Calculated properties

Within r²SCAN, tetragonal Ga1 Ge3 Sb3 Te1 Ti4 (No. 115) is found to have a volume of 19.5 Å³ per atom.
rhombohedral Ga3 Ir8 Li3 Sn5 Ta8 (No. 160) was studied in r²SCAN, where its volume equals 17.4 Å³ per atom.
Within r²SCAN, monoclinic Cs1 N40 Si20 Ti2 W8 (No. 6) is found to have a volume of 13.3 Å³ per atom.
Within r2SCAN+rVV10, KNaNb2Te4 (P-3m1) is found to have a volume of 26.5 Å³ per atom.
Within r²SCAN, Li7V8B18F2 (P-3m1) is found to have a volume of 9.4 Å³ per atom.
Within r2SCAN+rVV10, monoclinic As1 Ga1 O4 (No. 13) is found to have a volume of 9.3 Å³ per atom. Experiment gives As1 Ga1 O4 (P3121) a volume of 13.61 Å³/atom (173 K, diffraction).
Within r2SCAN+rVV10, orthorhombic Ag1 Na1 Sn1 Te2 (No. 62) is found to have a volume of 28.1 Å³ per atom.
Cu2Sb-type Mn₂Sb was studied in r²SCAN, where its volume equals 18.8 Å³ per atom. As measured, it has a volume of 18.17 Å³/atom (diffraction).
Within r²SCAN, orthorhombic N3 Ta2 (No. 63) is found to have a volume of 10.5 Å³ per atom.
BaCuSeF (P4/nmm) was studied in HSE, where its volume equals 20.7 Å³ per atom.
Within r2SCAN+rVV10, monoclinic Bi3 Lu5 S12 (No. 11) is found to have a volume of 24.9 Å³ per atom.
Within r²SCAN, monoclinic Hf1 O6 Sr2 Ti1 (No. 14) is found to have a volume of 12.8 Å³ per atom.
Within r²SCAN, niningerite (MgS) is found to have a volume of 17.6 Å³ per atom. In the lab, it shows a volume of 17.61 Å³/atom (diffraction).
trigonal Nb3 Se6 Tl5 (No. 157) was studied in r2SCAN+rVV10, where its volume equals 25.7 Å³ per atom.
trigonal Cs1 Nb3 Sb3 (No. 164) was studied in r2SCAN+rVV10, where its volume equals 27.1 Å³ per atom.
tetragonal As1 Ba2 O3 Ru1 Sc1 (No. 129) was studied in r2SCAN+rVV10, where its volume equals 17.8 Å³ per atom.